Simulation summary

According to DFT (r2SCAN), potassium niobium oxide (space group Pm3̄m) (-2.4% uniaxial strain along [111]) has a calculated band gap of 1.87 eV.
According to HSE06@PBE, zinc silicon nitride (space group R3̄m) (on the lattice of ZnGeN2) has a calculated band gap of 2.78 eV.
According to DFT (PBE), CrPtTe₄ (space group P2/m) (at 2 GPa) has a calculated band gap of 0.00 eV.
According to GW (G0W0@PBE), Li₄Br₃Cl (space group Pm3̄m) (+2.25% shear strain between [001] and [110]) has a calculated band gap of 7.36 eV.
According to HSE06@PBE, GaAl₂N₃ (space group P3m1) (+2% biaxial strain in the (11-20) plane, other dimensions held) has a calculated band gap of 3.91 eV. Measurements on GaAl2N3 (alloy, P63mc) find a band gap of 4.87 eV (film, optical transmittance and reflectance).
According to BLYP, cubic BaZrO3 (space group Pm-3m) (started as P4mm) has a calculated band gap of 3.20 eV. Experimentally, it has a band gap of 5.0 eV (perovskite, powder, optical spectroscopy).
At the DFT (PBEsol) level, Fe7Mo (space group Im-3m) (remark: doubtful) shows a calculated band gap of 0.00 eV.
At the DFT (PBE) level, WMo₃N₄ (space group P6̄m2) (-3% biaxial strain in the (0001) plane) shows a calculated band gap of 0.00 eV.